| crystal | symmetry | case | functional | remark | highest zone-center phonon frequency [cm⁻¹] | expt. |
|---|---|---|---|---|---|---|
| CaAl2Se4 | #66 | - | MACE-MPA-0 (machine-learned potential) | without LO-TO splitting | 404 | - |
| Al5InAs6 | P-31m | -3% uniaxial strain along [1-100] | r²SCAN | without LO-TO splitting | 338 | - |
| β-WP2 | - | - | r²SCAN | without LO-TO splitting | 545 | highest zone-centre phonon = 550 cm⁻¹ (single crystal, Raman scattering) |
| K2Ga2GeO6 | #12 | at 9 GPa | r²SCAN | without LO-TO splitting | 651 | - |
| GeN2 | #205 | fixed SiN2 cell | GGA-PBEsol | without LO-TO splitting | 1167 | - |
| InSnSb | F-43m | on the lattice of AgSnSb | HSE | without LO-TO splitting | 143 | - |
| BiSbTe3 | #10 | at 1 GPa | rVV10 | without LO-TO splitting | 149 | BiSbTe3 (alloy, R-3m) at ambient pressure: highest zone-centre phonon = 155.5 cm⁻¹ (Raman) |
| NaAlI4 | #82 | fixed CuAlI4 cell | PET-OMAD-S+D3(BJ) (machine-learned potential) | without LO-TO splitting | 349 | - |
| PoSe2 | C2/m | - | HSE06+D3(BJ) | without LO-TO splitting | 220 | - |
| CsLiSnF6 | #149 | - | GGA-PBEsol | without LO-TO splitting | 543 | - |
| La2Ga2AlAs5 | I-4m2 | on the lattice of In2Ga2AlAs5 | r²SCAN | without LO-TO splitting | 361 | - |
| stannite Cu2HgSnSe4 | - | +1.5% [001]/[110] shear strain | PET-MAD-S 1.6+D3(BJ) (machine-learned potential) | without LO-TO splitting | 226 | - |
| SrYSn4 | #119 | - | SevenNet-0 (machine-learned potential) | doubtful: it relaxed to a cell whose proportions differ from the given one's by over 8%; without LO-TO splitting | 151 | - |
| Co2IrAl3 | #123 | - | GGA-PBEsol | without LO-TO splitting | 422 | - |
| AuCuF6 | #148 | +3% [0001]/[11-20] shear strain | PET-MAD-S 1.6 (machine-learned potential) | without LO-TO splitting | 554 | - |
| MgBi2F8 | #12 | - | HSE | without LO-TO splitting | 525 | - |
| L12 Fe3Pt | - | +1.2% (110) biaxial strain | MEAM (force field) | without LO-TO splitting | 227 | - |
| RbTcF6 | #225 | - | r²SCAN | without LO-TO splitting | 670 | - |
| V5Ga | #65 | - | HSE | without LO-TO splitting | 320 | - |
| Al7As5Sb2 | #119 | - | PET-OMat-S (machine-learned potential) | without LO-TO splitting | 369 | - |
| CsInMo2O8 | #164 | fixed RbInMo2O8 cell | GGA-PBEsol | without LO-TO splitting | 980 | - |
| ordered Mg0.25Cd0.25Zn0.5O | #25 | - | r2SCAN+rVV10 | without LO-TO splitting | 570 | - |
| ordered AlP0.25As0.75 | #25 | - | GFN1-xTB (tight binding) | without LO-TO splitting | 404 | - |
| zinc-blende InP | F-43m | +3.6% shear strain between [001] and [110] | vdW-DF-cx | without LO-TO splitting | 300 | unstrained InP (zinc blende, F-43m): highest zone-centre phonon = 302 cm⁻¹ (confocal micro-Raman) |